First-principles data

With MS2, we obtain for MgO₂ [Immm] a calculated bandgap of 2.29 eV. When MgO2 (Pa-3) is measured, the optical gap is 4.41 eV (nanostructure, UV-Vis absorption).